First-principles data

formula & symmetry & case & method & remark & result & experimental value \\
\hline
L12 Pt$_{3}$Ga & - & - & BEEF-vdW & - & density of states within about 0.2 eV of the Fermi level 0.749 states/eV per atom; mean Fermi velocity 3.333 10⁵ m/s & - \\
Sr$_{2}$CaRuS$_{6}$ & I4/m, #87 & - & PBEsol & - & volume 22 Å³ per atom & - \\
CsRbHOCl & P1, #1 & - & MACE-MPA-0 (machine-learned potential) & without LO-TO splitting & highest zone-center phonon frequency 3687 cm⁻¹ & - \\
BiSbSTe2 & Cm & - & r2SCAN+D3(BJ) & without LO-TO splitting & highest zone-center phonon frequency 220 cm⁻¹ & - \\
purple plague (AuAl$_{2}$) & Fm-3m, #225 & - & PET-MAD-S 1.6 (machine-learned potential) & - & volume 18 Å³ per atom & volume 18.00 Å³/atom (diffraction) \\
AlNbO$_{4}$ (aluminum niobate) & Pnc2, #30 & - & TPSS & doubtful: it includes the strain energy of another functional's geometry & formation energy -2.8 eV per atom & - \\
Sc$_{2}$S$_{2}$BrI & Pmm2, #25 & - & r2SCAN+rVV10 & - & theoretical band gap 2.1 eV & - \\
NbVFe & Imma, #74 & ε$_{biax}$ = +2.4% in the (010) plane & r²SCAN & doubtful; without LO-TO splitting & highest zone-center phonon frequency 381 cm⁻¹ & - \\
ZnAlAsS & R3m, #160 & - & PET-OMAD-S (machine-learned potential) & - & bulk modulus 70 GPa & - \\
Na$_{2}$H$_{2}$ClF$_{3}$ & Pm, #6 & ε$_{biax}$ = +1.5% in the (001) plane & r²SCAN & - & volume 14 Å³ per atom & - \\
K$_{2}$TiO$_{3}$ (potassium metatitanate) & Imm2, #44 & - & PET-MAD-S 1.6 (machine-learned potential) & - & lowest optical phonon at the zone centre (negative if imaginary) 108.1 cm⁻¹; mean lattice thermal conductivity at 300 K 3.399 W/(m K); mean lattice thermal conductivity at 300 K with a single isotope of each element 3.407 W/(m K) & - \\
BaTiP2O8 & P-3m1 & - & LDA+U & - & theoretical smallest direct gap 2.615 eV & - \\
MnCr2CuN & P4/mmm & - & LDA & doubtful: it includes the strain energy of another functional's geometry & formation energy 0.0 eV per atom & - \\
Au2SbAsS4 & P1 & -1% biaxial strain in the (010) plane & HSE06 & - & theoretical band gap 1.7 eV & - \\
BeHgZnTe3 & Imm2 & - & LDA & doubtful: it includes the strain energy of another functional's geometry & formation energy -0.3 eV per atom & - \\
rock salt beryllium telluride & - & - & PET-OMat-S (machine-learned potential) & - & energy relative to the zinc blende structure 512.4 meV/atom & - \\
Au$_{2}$Tl$_{2}$I$_{3}$Br$_{5}$ & P1, #1 & ε$_{biax}$ = -1.5% in the (001) plane & rVV10 & - & energy relative to the unstrained cell 1.378 meV/atom; mean in-plane stress, positive in tension -0.428 GPa & - \\
AuAlI$_{4}$ & I-4, #82 & - & PET-OMAD-S+D3(BJ) (machine-learned potential) & - & formation energy -0.7 eV per atom & - \\
zinc-blende ZnS & F-43m & -2% biaxial strain in the (111) plane & GLLB-SC & - & theoretical smallest direct gap 3.686 eV & unstrained ZnS (zincblende, F-43m): band gap 3.68 eV (300 K) \\
VCuAl$_{2}$ & P4/mmm, #123 & - & PBEsol & - & lowest optical phonon at the zone centre (negative if imaginary) 184.2 cm⁻¹; resistivity from phonons at 300 K (in the basal plane) 9.829 μΩ cm; resistivity from phonons at 300 K (along c) 8.234 μΩ cm; electron-phonon coupling constant λ 0.122; electrons' mean free path at 300 K 18.90 nm & - \\
HgMg$_{3}$Te$_{4}$ & Amm2, #38 & - & r²SCAN & without LO-TO splitting & highest zone-center phonon frequency 279 cm⁻¹ & - \\
Mg$_{2}$Cd$_{2}$Se$_{3}$Te & Cm, #8 & - & MS0 & doubtful: it includes the strain energy of another functional's geometry & formation energy -0.8 eV per atom & - \\
Cd$_{2}$V$_{2}$O$_{7}$ (cadmium pyrovanadate) & C2/m, #12 & - & r²SCAN & - & lattice constant a 7.056 Å; lattice constant b 9.064 Å; lattice constant c 5.006 Å; density 4.669 g/cm³; mean distance to the nearest neighbour 1.808 Å; β of the conventional cell 102.9 ° & a = 7.088, b = 9.091, c = 4.963 Å (on the paper's own axes) \\
W4Ru & I4/mmm & - & PBEsol+DMFT & - & largest lasting moment of a d shell in the paramagnet 0.262 μB; largest instantaneous moment of a d shell 1.554 μB; mass enhancement of the quasiparticles 1.124 & - \\
K$_{2}$Se$_{2}$P$_{2}$TeS & P1, #1 & - & PBEsol & - & mean distance from Te to its nearest neighbour 2.441 Å & - \\
BaZn$_{4}$Si$_{3}$ & P4/mmm, #123 & - & HSE06 & doubtful: it includes the strain energy of another functional's geometry & formation energy -0.2 eV per atom & - \\
MnAl2Pd9 & P-3m1 & - & MACE-MPA-0 (machine-learned potential) & - & shear modulus (Hill average) 53.35 GPa; Young's modulus (Hill average) 142.8 GPa; highest zone-centre vibration of the computed cell 218.8 cm⁻¹; Poisson's ratio (Hill average) 0.339; longitudinal speed of sound in a polycrystal 4.736 km/s; transverse speed of sound in a polycrystal 2.338 km/s & - \\
Hf$_{2}$MoAg & P4/mmm, #123 & - & rev-vdW-DF2 & - & formation energy -0.1 eV per atom & - \\
NaTlSe$_{2}$ & P-6m2, #187 & - & PBEsol & - & shear modulus (Hill average) 9.81 GPa; Young's modulus (Hill average) 26.32 GPa; elastic constant C11 33.22 GPa; elastic constant C12 20.90 GPa; elastic constant C13 22.83 GPa; elastic constant C33 58.22 GPa & - \\
Li$_{2}$Tl$_{2}$STe$_{3}$ & C2, #5 & ε$_{biax}$ = +1% in the (001) plane & GW (G₀W₀@r2SCAN) & - & theoretical band gap 1.5 eV & - \\
RuAg & Pm-3m & - & HSE06 & - & volume 15 Å³ per atom & - \\
Pb$_{2}$Ge$_{3}$C & Cm, #8 & - & MACE-MPA-0 (machine-learned potential) & - & lowest optical phonon at the zone centre (negative if imaginary) 43.62 cm⁻¹ & - \\